First-principles data

A15 V<sub>3</sub>Ge (#223) was studied in r2SCAN+D3, where its atomic volume equals 13.0 A^3/atom. Measurements on V3Ge (Pm-3n) find a volume of 13.55 Å³/atom (diffraction).

RbSc(SeO3)2 (P63mc) (on the r2SCAN structure) was studied in G0W0@r2SCAN, where its theoretical VBM–CBM gap equals 7.34 eV. In experiments on it, the optical gap is 4.9 eV (298 K, UV-vis diffuse reflectance).

Within PBE, D022 Al<sub>3</sub>Ti is found to have a heat of formation of -0.40 eV atom⁻¹. As measured, it has a formation enthalpy of -146.4 kJ/mol, or -0.3793 eV/atom (DO22, 298 K).

antifluorite Be<sub>2</sub>C was studied in RPBE, where its atomic volume equals 6.9 A^3/atom. Experimentally, Be2C (Fm-3m) has a volume of 6.77 Å³/atom (diffraction).

CoRbF<sub>3</sub> (#221) was studied in AM05 (remark: the highest polar mode's), where its long-wavelength transverse optical (TO) phonon frequency equals 356 cm-1.

Within rev-vdW-DF2, spinel Cr<sub>2</sub>HgS<sub>4</sub> is found to have a lattice parameter along the a axis of 10.269 Å. As measured, it has a = 10.201 Å (spinel).

Within HSE06 with spin-orbit coupling, monazite-type CrSrO<sub>4</sub> (on the r2SCAN structure) is found to have a theoretical VBM–CBM gap of 4.28 eV. Measurements on it find a band gap of 2.45 eV (monazite-type, optical absorption).

Within B3LYP, orthorhombic PbCsBr<sub>3</sub> (#62) is found to have a heat of formation of -1.50 eV atom⁻¹.

Within r2SCAN, SnP2S6 (R3) is found to have a unit-cell edge length c of 20.291 Å. Experiment gives it a = 5.999, c = 19.424 Å (layered rhombohedral R3, hexagonal setting).

Within B3LYP, CsBi3Se5 (Pnma) (on the r2SCAN+rVV10 structure) is found to have a theoretical VBM–CBM gap of 1.88 eV.

Within r2SCAN+U, Mo<sub>2</sub>FeRbO<sub>8</sub> (#164) (remark: the highest polar mode's) is found to have a long-wavelength transverse optical (TO) phonon frequency of 972 cm-1.

scheelite-type MoSrO<sub>4</sub> was studied in r2SCAN, where its high-frequency dielectric constant equals 3.46.